First-principles data

Crystal  Space group  System  Functional  Remark  Result  observed
trigonal Ge5C7  P3m1, no. 156  (0001) in-plane biaxial strain of -3%, no out-of-plane cell relaxation  rVV10  -  mean distance to the nearest neighbour 1.816 Å; shortest distance from C to its first shell of neighbours 1.495 Å; longest distance from C to its first shell of neighbours 1.918 Å  -
Cu2NiSn  F-43m  at 10 GPa  LDA (VWN)  -  computed band gap 0.00 eV  -
rhombohedral ordered Sc0.6In0.4N  R-3m, no. 166  at a pressure of 4 GPa  DFT (PBE)  -  hole mass (harmonic mean over directions) 0.404 m_e  -
monoclinic MgSnO3 (magnesium tin oxide)  C2/m, no. 12  -  DFT (PBEsol)  -  lattice constant a 12.68 Å; lattice constant b 3.227 Å; lattice constant c 6.244 Å; density 5.150 g/cm³; mean distance to the nearest neighbour 1.964 Å; β of the conventional cell 105.4 °  -
TiSnO4  Pnc2  -0.8% uniaxial strain along [010]  DFT (PBE)  -  energy relative to the unstrained cell 0.455 meV/atom; uniaxial stress, positive in tension -1.275 GPa  -
TaNbC2  P-6  +1.2% biaxial strain in the (0001) plane  vdW-DF-cx  -  density of states within about 0.4 eV of the Fermi level 0.546 states/eV per atom  -
rock-salt LaSb  -  -  revPBE  without LO-TO splitting  top optical phonon 119 cm⁻¹  -
Ta2NbC2Si  I4mm  -  DFT (PBEsol)  -  volume 13.8 Å³ per atom  -
tetragonal LaYAl2O6 (lanthanum yttrium aluminum oxide)  P4/mmm, no. 123  -  DFT-LDA  -  elastic constant C33 404.8 GPa; elastic constant C44 163.0 GPa  -
trigonal YScAl2O6 (yttrium scandium aluminum oxide)  P-3m1, no. 164  -2.4% biaxial strain parallel to (10-10)  DFT (PBEsol)  -  volume 10.7 Å³ per atom  -
PdF2-type MgF2  -  at a pressure of 5 GPa  DFT (PBEsol)  doubtful  hole mass (harmonic mean over directions) 2.863 m_e  -
tetragonal HfTa2C3 (hafnium tantalum carbide)  I4/mmm, no. 139  -  MACE-MPA-0 (machine-learned potential)  -  energy of formation -0.81 eV per atom  -
orthorhombic CO2  Ima2, no. 46  -  MACE-MPA-0+D3(BJ) (machine-learned potential)  -  energy of formation -1.02 eV per atom  -
rhombohedral Sr3Tc2O8 (strontium technetium oxide)  R-3m, no. 166  -  DFT (PBEsol)  -  volume 14.6 Å³ per atom  -
Li2FeNiO4  I-4m2  +1.6% biaxial strain in the (110) plane, other dimensions held  DFT (PBEsol)  -  mean distance to the nearest neighbour 1.924 Å; shortest distance from Li to its first shell of neighbours 2.025 Å; longest distance from Li to its first shell of neighbours 2.255 Å  -
tetragonal La2SbO2  I4/mmm, no. 139  -  SevenNet-l3i5 (machine-learned potential)  -  volume 23.2 Å³ per atom  -
cubic Ta  Im-3m, no. 229  -  DFT-LDA  -  density of states within about 0.2 eV of the Fermi level 1.324 states/eV per atom; mean Fermi velocity 6.114 10⁵ m/s  -
tetragonal BaSr2Sn3O9 (barium strontium tin oxide)  P4/mmm, no. 123  -1.5% biaxial strain parallel to (001)  DFT (PBE)  -  computed smallest direct gap 1.913 eV  -
orthorhombic ordered TiGa0.25Al0.75  Pmmm, no. 47  +1% biaxial strain parallel to (010)  DFT (PBE)  doubtful  energy relative to the unstrained cell 2.312 meV/atom  -
hexagonal AgCuAl2 intermetallic  P-6m2, no. 187  -  PET-OMat-S (machine-learned potential)  -  lowest optical phonon at the zone centre (negative if imaginary) 67.62 cm⁻¹  -
trigonal Sn3SiGe5C9  P31m, no. 157  +2% biaxial strain parallel to (0001)  PBEsol+D3(BJ)  -  computed band gap 1.21 eV  -
rhombohedral TaBiBa2O6  -  -1% biaxial strain parallel to (0001)  DFT-LDA  -  hole mass (harmonic mean over directions) 0.405 m_e; energy relative to the unstrained cell 2.408 meV/atom; mean in-plane stress, positive in tension -2.522 GPa  -
trigonal AlIn2PSb2  P3m1, no. 156  in the In2GaPSb2 lattice  PET-OMAD-S (machine-learned potential)  without LO-TO splitting  top optical phonon 318 cm⁻¹  -
hexagonal ordered Ge0.5Si0.5C  P-6m2, no. 187  [0001] axis strained uniaxially by -0.5%  vdW-DF-cx  -  volume 15.0 Å³ per atom  -
rhombohedral PbTi2SnO6 (lead titanium tin oxide)  R32, no. 155  -  DFT (PBE)  doubtful  mean electron mass 0.76 electron masses  -
monoclinic Na2CuF4 (sodium copper fluoride)  P2_1/c, no. 14  +0.75% biaxial strain parallel to (100)  PET-OMat-S (machine-learned potential)  -  volume 12.9 Å³ per atom  unstrained Na2CuF4 (P21/c): volume = 12.26 Å³/atom (diffraction)
cubic KMoIn2F6 (potassium molybdenum indium fluoride)  Fm-3m, no. 225  -  DFT (PBE)  -  volume 19.4 Å³ per atom  -
InBPAs  Pmm2  -  DFT (PBEsol)  -  density of states within about 0.2 eV of the Fermi level 0.101 states/eV per atom; shear modulus (Hill average) 42.15 GPa; Young's modulus (Hill average) 109.4 GPa; Poisson's ratio (Hill average) 0.297; Vickers hardness (empirical estimate) 6.365 GPa; longitudinal speed of sound in a polycrystal 5.336 km/s  -
tetragonal Mg2FeVO6 (magnesium iron vanadium oxide)  P4/mmm, no. 123  -  DFT (PBE)  doubtful: it includes the strain energy of another functional's geometry  energy of formation -1.83 eV per atom  -
orthorhombic ZnBeSeTe  Pmm2, no. 25  -  PBE+D3(BJ)  -  energy of formation -0.30 eV per atom  -
rock-salt WC  -  -1.5% biaxial strain parallel to (110)  MACE-MPA-0 (machine-learned potential)  -  energy relative to the unstrained cell 6.530 meV/atom; mean in-plane stress, positive in tension -7.080 GPa  -
SnSi3O8  C2  -  LDA+U  -  hole mass (harmonic mean over directions) 2.442 m_e  -